Calculated properties

Crystal	Symmetry	Case	Theory	Remark	Result	experiment
ZrPo	P6₃/mmc, No. 194	+0.5% [11̄00] uniaxial strain	r²SCAN	-	lattice parameter a 3.847 angstrom; lattice parameter c 8.205 angstrom; ρ 9.514 g/cm3; average nearest-neighbour interatomic distance 3.020 angstrom; shortest Zr–neighbor distance in the first coordination shell 3.020 angstrom; maximum distance from Zr to its first-shell neighbors 3.022 angstrom	unstrained ZrPo (P63/mmc): a = 4.031, c = 6.907 Å
Ag₉Cu₃Sn₄	Pm, No. 6	ε_biax = -1.5% in the (010) plane	r²SCAN	-	lattice parameter a 5.941 angstrom; unit-cell edge length b 4.723 angstrom; lattice parameter c 9.941 angstrom; ρ 9.742 g/cm3; average nearest-neighbour interatomic distance 2.808 angstrom; shortest Ag–neighbor distance in the first coordination shell 2.734 angstrom	-
C₃₀H₁₈	C2/c, No. 15	at a pressure of 2 GPa	HSE06+D3	-	lattice parameter a 21.44 angstrom; unit-cell edge length b 5.139 angstrom; lattice parameter c 16.05 angstrom; ρ 1.430 g/cm3; average nearest-neighbour interatomic distance 1.145 angstrom; shortest H–neighbor distance in the first coordination shell 1.079 angstrom	C30H18 (C2/c): a = 22.866, b = 5.357, c = 16.93 Å (296 K, X-ray diffraction, on the paper's own axes)
MgAgZn₂Te₄	Ama2, No. 40	-	r²SCAN	-	lattice parameter a 8.750 angstrom; unit-cell edge length b 8.966 angstrom; lattice parameter c 12.44 angstrom; ρ 5.265 g/cm3; average nearest-neighbour interatomic distance 2.667 angstrom	-
Au₂CdGeS₄	Pmn2₁, No. 31	ε_biax = -0.8% in the (100) plane	r²SCAN	-	lattice parameter a 7.918 angstrom; unit-cell edge length b 7.142 angstrom; lattice parameter c 6.535 angstrom; ρ 6.356 g/cm3; average nearest-neighbour interatomic distance 2.296 angstrom; shortest Cd–neighbor distance in the first coordination shell 2.541 angstrom	-
TaN	P-62m	-	r²SCAN	-	lattice parameter a 5.210 angstrom; lattice parameter c 2.913 angstrom; ρ 14.18 g/cm3; average nearest-neighbour interatomic distance 2.085 angstrom; shortest Ta–neighbor distance in the first coordination shell 2.043 angstrom; maximum distance from Ta to its first-shell neighbors 2.168 angstrom	a = 5.191, c = 2.906 Å (ε, hexagonal), density 14.1 g/cm³ (hexagonal, directly measured, not X-ray density)
Pd₆TeSe₇	Cm, No. 8	-	r2SCAN+rVV10	-	lattice parameter a 22.54 angstrom; unit-cell edge length b 3.797 angstrom; lattice parameter c 6.546 angstrom; ρ 7.861 g/cm3; average nearest-neighbour interatomic distance 2.492 angstrom; β (conventional cell) 95.77 °	-
Sr₂MnO₃	C2/c, No. 15	-	r²SCAN	not the ground state	lattice parameter a 5.650 angstrom; unit-cell edge length b 11.09 angstrom; lattice parameter c 12.01 angstrom; ρ 4.922 g/cm3; average nearest-neighbour interatomic distance 2.158 angstrom; β (conventional cell) 93.79 °	-
Mg₄CdTe₅	P3m1, No. 156	-	r²SCAN	-	lattice parameter a 4.586 angstrom; lattice parameter c 37.39 angstrom; ρ 4.135 g/cm3; average nearest-neighbour interatomic distance 2.803 angstrom	-
MgCu₂GeTe₄	Amm2, No. 38	-	r²SCAN	-	lattice parameter a 4.401 angstrom; unit-cell edge length b 8.651 angstrom; lattice parameter c 12.05 angstrom; ρ 5.319 g/cm3; average nearest-neighbour interatomic distance 2.591 angstrom	-
A15 trivanadium silicide	-	-1.5% [111] uniaxial strain	r²SCAN	-	lattice parameter a 4.676 angstrom; ρ 5.878 g/cm3; average nearest-neighbour interatomic distance 2.407 angstrom; shortest Si–neighbor distance in the first coordination shell 2.612 angstrom; maximum distance from Si to its first-shell neighbors 2.616 angstrom; mean transverse normal strain 0.539 %	unstrained V3Si (A15, Pm-3n): density 5.7 g/cm³; unstrained V3Si (Pm-3n): a = 4.712 Å
UPt	Cmcm, No. 63	-	GGA-PBEsol	doubtful: a label or description may not fit the structure that was computed	lattice parameter a 4.429 angstrom; unit-cell edge length b 9.185 angstrom; lattice parameter c 3.973 angstrom; ρ 17.80 g/cm3; average nearest-neighbour interatomic distance 2.619 angstrom; shortest U–neighbor distance in the first coordination shell 2.619 angstrom	a = 3.703, b = 10.792, c = 4.391 Å (diffraction, on the paper's own axes)